| crystal | symmetry | system | theory | result | expt. |
|---|---|---|---|---|---|
| monoclinic ScHOSe | P21/m, No. 11 | - | r2SCAN | formation energy from the elements -2.0 eV/atom | - |
| orthorhombic nickel trialuminide | Pmmm, No. 47 | +0.8% (001) biaxial strain | r2SCAN | electronic density of states near the Fermi level (within about 0.2 eV) 0.386 states/eV per atom; average v_F 7.764 10⁵ m/s; strain energy 0.666 meV atom⁻¹; mean in-plane normal stress in the tension-positive convention 0.938 GPa | - |
| tetragonal Zn4Ag5 | I4/mmm, No. 139 | - | r2SCAN | electronic density of states near the Fermi level (within about 0.2 eV) 0.250 states/eV per atom | - |
| C5FeO5 | C2/c | -1% biaxial strain in the (001) plane | HSE06+D3 | a 11.62 Å; lattice parameter b 6.677 Å; lattice parameter c 9.386 Å; mass per unit volume 1.877 g/cm3; mean NN distance 1.202 Å; shortest Fe nearest-neighbour distance 1.782 Å | C5FeO5 (C2/c): a = 11.71, b = 6.8, c = 9.28 Å (X-ray diffraction, on the paper's own axes) |